Compound	Symmetry	Case	Theory	Result	measured
zirconium carbide	P6_3/mmc	-	r2SCAN	magnetic moment 0.00 μB/atom	-
PbIrSr5Ge	Fmmm	-	r2SCAN	V/N 33.5 A^3/atom	-
SrSb2O4	C2/c	-	r2SCAN+rVV10	formation energy -1.99 eV/atom	-
TaIBr4	C2/m	-	r2SCAN+D4	V/N 34.4 A^3/atom	-
InFeF6	R-3	-	r2SCAN+U	V/N 13.6 A^3/atom	-
Pd2Hf2Mg	P4/mbm	-	PBE	formation energy -0.55 eV/atom	-
Na5Ag2Cl7	I4/mmm	-	r2SCAN+rVV10	V/N 21.3 A^3/atom	-
wurtzite-derived beta-copper gallium oxide	-	-	r2SCANh	V/N 11.8 A^3/atom	volume = 11.90 Å³/atom (293 K, diffraction)
Lu2SbSe3I3	Cm	-	rev-vdW-DF2	crystal density 5.96 g cm⁻³	-
HfO2	C2/m	-	PBEsol	magnetic moment 0.00 μB/atom	-
Tl2LiRb2Cl5	P4/m	-	r2SCAN+rVV10	V/N 27.3 A^3/atom	-
RuMnO3	R-3	double counting: fixed, kelvin: 600	PBEsol+DMFT at 600 K with a fixed double counting, paramagnetic	paramagnetic DMFT band gap 0.0 eV; maximum single-axis long-lived local moment of the paramagnetic phase from DMFT 4.6 μB; maximum DMFT instantaneous local moment √⟨m_z²⟩ 4.65 μB	-